rev-vdW-DF2 predicts that Ca2ZnF6 in Immm has a calculated E_g of 5.20 eV.
GW (G0W0@PBE) gives Li2CuClBr2 in P3m1 a calculated E_g of 3.54 eV.
PBEsol predicts that Au5Ga in R32 (-1% biaxial strain in the (11-20) plane) has a calculated E_g of 0.00 eV.
HSE06@PBE predicts that Zn2SeTe in R3m (+0.5% biaxial strain in the (0001) plane) has a calculated E_g of 1.41 eV. As measured, unstrained ZnSe0.5Te0.5 (alloy, F-43m) has a band gap of 2.12 eV.
HSE06 predicts that YPaO4 in I4_1/amd (+3% biaxial strain in the (001) plane) has a calculated E_g of 4.23 eV.
PBE gives a 2D sheet of MgSn3O4 a calculated E_g of 2.63 eV.
r2SCANh predicts that ordered Hg0.5Zn0.5Se0.5Te0.25S0.25 in P3m1 (remark: doubtful: the k-mesh, or the interpolation on it, may be too coarse) has a calculated E_g of 0.24 eV.
MS2 predicts that TiMoS4 in P2/m (+3% biaxial strain in the (001) plane) has a calculated E_g of 0.00 eV.
HSE06@PBE gives ordered Sn0.5Ge0.5Se in Pmc2_1 (-2% uniaxial strain along [100]) a calculated E_g of 0.93 eV.
rev-vdW-DF2 predicts that hexagonal tungsten monocarbide (+1.2% shear strain between [1-100] and [11-20]) has a calculated E_g of 0.00 eV. Experiment gives unstrained WC (P-6m2) a band gap of 0 eV (a metal, no gap).
GFN1-xTB (tight binding) predicts that SnGe7Si4 in Cm (-2.25% biaxial strain in the (010) plane) has a calculated E_g of 0.00 eV.
PBEsol gives Hf3N2O3 in Cmcm (+0.75% uniaxial strain along [001]) a calculated E_g of 3.33 eV.
PBE+D3(BJ) predicts that mitrofanovite Pt3Te4 in R-3m has a calculated E_g of 0.00 eV. Experiment gives it a band gap of 0 eV (trigonal layered mitrofanovite, metallic, no gap).
vdW-DF-cx gives BiAuH2F2 in R3m a calculated E_g of 0.00 eV.
PBE0@PBE predicts that HfSiC2 in P3m1 has a calculated E_g of 2.53 eV.
GW (G0W0@PBE) gives B2PN in P-4m2 a calculated E_g of 1.27 eV.